formula; space group; system; method; remark; computed direct gap E_g,dir [eV]; measured
orthorhombic HfGe2SiO8; Cmmm, No. 65; -; HSE06@PBE; -; 4.159; -
monoclinic HfGeSiO6; P2, No. 3; -; SCAN; -; 5.065; -
tetragonal Y2Se2Te; I-4m2, No. 119; at 2 gigapascals; DFT-PBE; -; 0.587; -
monoclinic SiO2; C2/m, No. 12; -; HSE06@PBE; -; 7.863; SiO2 (P42/mnm): optical gap 8.75 eV (single crystal, 290 K, optical absorption threshold)
tetragonal CsKHCl; P4mm, No. 99; +2.4% uniaxial deformation along [001]; DFT-PBEsol; -; 3.188; -
Sn2SSe; Amm2; -1% biaxial strain in the (001) plane; PBE0@PBE; doubtful; 1.809; -
h-BN; P63/mmc; +1% biaxial strain in the (0001) plane; non-SCC DFTB+LJ (tight binding); -; 3.378; BN (hexagonal (h-BN), P63/mmc): smallest direct gap 6.4 eV (film, 300 K, photocurrent spectroscopy)
Al3B3N5P; Cm; -; HSE06@PBE; -; 1.769; -
Mo2S3Se; P3m1; -2% uniaxial strain along [0001]; PBE0@PBE; -; 2.444; -
orthorhombic ordered W0.5Mo0.5O3; Amm2, No. 38; (001) in-plane biaxial strain of +2%; HSE06@PBE; -; 2.863; -
orthorhombic LaSO; Cmce, No. 64; -1.5% uniaxial deformation along [100]; DFT-r2SCAN; -; 2.397; -
orthorhombic ordered Ba0.5Ca0.5TiO3; Pmm2, No. 25; -; HSEsol; -; 4.138; -
rhombohedral CdSb2TiS6; R3, No. 146; at the lattice parameters of MgSb2TiS6; DFT-PBE; -; 0.890; -
hexagonal La2LuAlO6; P-6m2, No. 187; -; HSE06@PBE; -; 5.238; -
hexagonal ordered Sn0.5Si0.5O2; P-6m2, No. 187; -; HSE06@PBE; -; 4.701; -
monoclinic ordered Sn0.75Ge0.25S2; P2/m, No. 10; -; PBE0@PBE; -; 2.476; -
trigonal ScLuGa2O6; P-3m1, No. 164; at the lattice parameters of ScLuAl2O6; WC; -; 2.857; -
rhombohedral ordered In0.5Al1.5O3; R-3, No. 148; -; r²SCAN0; -; 6.978; -
GaN; -; biaxially strained by +3% in the (11-20) plane, cell otherwise fixed; GW (G₀W₀@PBE); -; 2.465; unstrained GaN (P63mc): band gap 3.36 eV (300 K, direct)
orthorhombic Na5LiS6; Amm2, No. 38; biaxially strained by +2.4% in the (010) plane, cell otherwise fixed; HSE06@PBE; -; 2.693; -
rhombohedral Pb2SnTiO6; R3m, No. 160; -1.6% uniaxial deformation along [0001]; DFT-PBE; -; 2.593; -
2H-CuInO2; P63/mmc, No. 194; -; DFT-HSE06; -; 2.428; -
orthorhombic AlB3N4; Pmm2, No. 25; at 1.5 gigapascals; rev-vdW-DF2; -; 2.713; -
orthorhombic Li2Cu2NCl; Immm, No. 71; (010) in-plane biaxial strain of +0.5%; DFT-PBE; -; 1.782; -
α-GeTe; R3m, No. 160; biaxially strained by -1.5% in the (11-20) plane, cell otherwise fixed; HSE06@PBE; -; 0.587; -
ZnGeCl6; -; sheet; DFT-PBEsol; -; 2.663; -
orthorhombic Al3AsSb2; Imm2, No. 44; -; DFT-HSE06; -; 1.844; -
ZrGeSi4N8; F-43m; -; revPBE; -; 3.259; -
monoclinic Sr2InTaO6; C2/m, No. 12; (100) in-plane biaxial strain of +3%; DFT-PBE; -; 3.518; unstrained Sr2InTaO6 (P21/c): band gap 3.84 eV (powder, diffuse reflectance)
orthorhombic ordered KTa0.5Nb0.5O3; Amm2, No. 38; (001) in-plane biaxial strain of +1.5%; GW (G₀W₀@PBE); -; 2.811; -
orthorhombic YNbO4; Cmmm, No. 65; -; rSCAN; -; 2.877; YNbO4 (C2/c): optical gap 4.3 eV (luminescence excitation spectrum)
Ga2Al2SbAs3; Amm2; -; DFT-PBEsol; -; 0.307; -